Calculated properties

ordered InSe₀.₅S₀.₅, 2D sheet, biaxial strain ε∥ = +1.2%
functional: HSE06
calculated minimum vertical band gap: 2.573 eV

tetragonal LiBiCr₄O₈ [I4̄m2], under uniaxial strain of +2.4% in the [100] direction
functional: PBEsol
cell volume per atom: 11 Å^3/atom

orthorhombic HfWO₅ [Pmm2]
functional: MACE-MPA-0 (machine-learned potential)
cell volume per atom: 15 Å^3/atom

hexagonal Na₆CS [P6̄m2]
functional: PBE
density of electronic states g(E) within roughly 0.2 eV on either side of the Fermi level: 0.222 states/eV per atom

ω-Ta
functional: PW91
cell volume per atom: 19 Å^3/atom
expt.: Ta (P-421m): volume 18.44 Å³/atom (295 K, diffraction)

rhombohedral ordered Hg₀.₅Zn₀.₅S [R3m]
functional: PBE
bulk modulus K: 58 GPa

rutile HfO₂ [P4₂/mnm], under uniaxial strain of +3% in the [110] direction
functional: SevenNet-0+D3(BJ) (machine-learned potential)
cell volume per atom: 13 Å^3/atom
expt.: unstrained HfO2 (P21/c): volume 11.53 Å³/atom (diffraction)

Ag3In3SnSb [Pm]
functional: PBE+SOC
calculated band gap: 0.0 eV

trigonal ordered Mg₀.₅Zn₀.₅O [P3m1], under an applied pressure of 8 GPa
functional: PW91
cell volume per atom: 12 Å^3/atom

orthorhombic AuAg₉In₂ [Cmmm], (001) biaxial strain, ε = +2.4%
functional: PBE
lattice constant a: 6.084 angstrom
b: 18.27 angstrom
c lattice constant: 4.039 angstrom
volumetric mass density: 10.34 g cm⁻³
mean distance to the closest neighbouring atom: 2.940 angstrom
minimum first-shell distance around Au: 2.918 angstrom

rhombohedral AlCu [R3̄m]
functional: PET-OMat-S (machine-learned potential)
remark: without LO-TO splitting
highest Γ-point phonon frequency: 294 1/cm

hexagonal AlVO₂Se₂ [P6̄m2], under an applied pressure of 6 GPa
functional: PBE+D3(BJ)
volume strain εV: -7.628 %

monoclinic Ga₈Te₃Se₃S₂ [Pm]
functional: LDA
remark: doubtful: it includes the strain energy of another functional's geometry
formation energy from the elements: -0.5 eV/atom

MoB4 [Immm], -1% biaxial strain in the (001) plane
functional: PET-MAD-S 1.6 (machine-learned potential)
strain-induced change in total energy: 3.397 meV/atom
average in-plane normal stress (+ tensile, − compressive): -6.606 GPa

monoclinic Ti₄Pt₃NiSi₈ [Pm], [001] axis strained by +2%, remaining dimensions unchanged
functional: r2SCAN
density of electronic states g(E) within roughly 0.4 eV on either side of the Fermi level: 0.536 states/eV per atom

CsCl-type RbCl, (110) biaxial strain, ε = +2.4%
functional: rSCAN
strain-induced change in total energy: 3.192 meV/atom
average in-plane normal stress (+ tensile, − compressive): 0.827 GPa

cubic perovskite BaTiO₃, (110) biaxial strain, ε = -1.5%
functional: rigid-ion Morse (force field)
cell volume per atom: 13 Å^3/atom
expt.: unstrained BaTiO3 (Pm-3m): volume 13.14 Å³/atom (298 K, diffraction)

hexagonal-diamond Ge [P63/mmc]
functional: PBE
elastic modulus C44: 36.30 GPa
Poisson's ratio νH in the Hill approximation: 0.204
empirical-model Hv: 6.602 GPa
vL (polycrystal): 4.823 km/s
S-wave velocity of the polycrystalline material: 2.941 km/s
θD from the mean sound velocity: 335.9 K
expt.: Ge (Fd-3m): Poisson's ratio 0.278 (close to -s12/s11, cube-axis value), microindentation hardness 7.644 GPa, longitudinal speed of sound 5.41 km/s; Ge (cubic, Fd-3m): transverse speed of sound 3.207 km/s (0 K); Ge (diamond, Fd-3m): Debye temperature 370 K

hexagonal ordered Pt₂Ge₀.₅Si₀.₅ [P6̄m2]
functional: PBE
formation energy from the elements: -0.3 eV/atom

monoclinic TiNb₂TaC₄ [P2/m], (100) biaxial strain, ε = -1.2%
functional: PET-OMat-S (machine-learned potential)
strain-induced change in total energy: 5.285 meV/atom
average in-plane normal stress (+ tensile, − compressive): -6.382 GPa

tetragonal HfNi₂Si₂ [I4/mmm]
functional: PBE
cell volume per atom: 14 Å^3/atom

Ga4AlP5 [I-4m2]
functional: PBE
elastic modulus C13: 54.32 GPa
elastic modulus C33: 125.1 GPa
elastic modulus C44: 63.41 GPa
Poisson's ratio νH in the Hill approximation: 0.234
empirical-model Hv: 7.598 GPa
vL (polycrystal): 6.292 km/s

rock-salt AgCl [Fm3̄m], under uniaxial strain of +3% in the [001] direction
functional: PET-MAD-S 1.6 (machine-learned potential)
strain-induced change in total energy: 2.553 meV/atom
applied uniaxial stress (σ > 0 for tension): 1.192 GPa

NiAs-type AlP [P6₃/mmc], (0001) biaxial strain, ε = +1%
functional: GFN1-xTB (tight binding)
strain-induced change in total energy: 1.307 meV/atom
average in-plane normal stress (+ tensile, − compressive): 1.193 GPa